DFT results

Formula  Space group  System  experimental value  Method  Remark  Result
C14 HfMn2  P63/mmc  -  -  PBE+D3  -  μ_spin(Hf) 0.09 Bohr magnetons; μ_spin(Mn) 0.96 Bohr magnetons
rhombohedral AgTaO3  R3c  -  a = 5.528, c = 13.716 Å (diffraction)  LAK  -  a-axis length 5.590 angstrom; lattice parameter c 13.833 angstrom
orthorhombic YAlO3  -  -  -  PBE0  -  calculated VBM–CBM gap 8.2 eV
BeAl6O10  P21/c  -  -  vdW-DF2  -  calculated VBM–CBM gap 5.1 eV
alpha-PbAlO(BO3)  -  -  volume 11.33 Å³/atom (diffraction)  r²SCAN+D3  -  atomic volume 11 Å³/atom
CaTe2O5  P21/c  r2SCAN-D4 optimized structure  -  r2SCAN  of the electrons alone, at long wavelengths  refractive index 1.90; n_max − n_min 0.164
orthorhombic LiBH4  -  -  -  LDA  -  atomic volume 8 Å³/atom
rhombohedral Sb2Te3  -  -  shear modulus 18 GPa (polycrystal, 300 K, resonant ultrasound), Young's modulus 45 GPa (polycrystal, 300 K, resonant ultrasound)  OFR2  -  effective isotropic shear modulus μ 14.9 GPa; isotropic Young's modulus 36.3 GPa; Poisson coefficient ν in the isotropic approximation 0.221; stiffness matrix element C11 68.3 GPa; stiffness matrix element C12 18.1 GPa; stiffness matrix element C13 11.6 GPa
LiN3  C2/m  -  a = 5.627, b = 3.319, c = 4.979 Å (on the paper's own axes)  r²SCAN+D4  -  a-axis length 5.508 angstrom; length of lattice vector b 3.278 angstrom; lattice parameter c 4.826 angstrom; beta 104.76 °
ErVO4  I41/amd  -  -  HSEsol  4f levels left out  calculated minimum direct band gap 4.57 eV
NaInTe2  I4/mcm  -  -  HSEsol  -  calculated VBM–CBM gap 1.3 eV
NaI  Fm-3m  -  refractive index 1.73 (long-wavelength limit, n infinity)  PBE  of the electrons alone, at long wavelengths  refractive index 1.82; n_max − n_min 0.000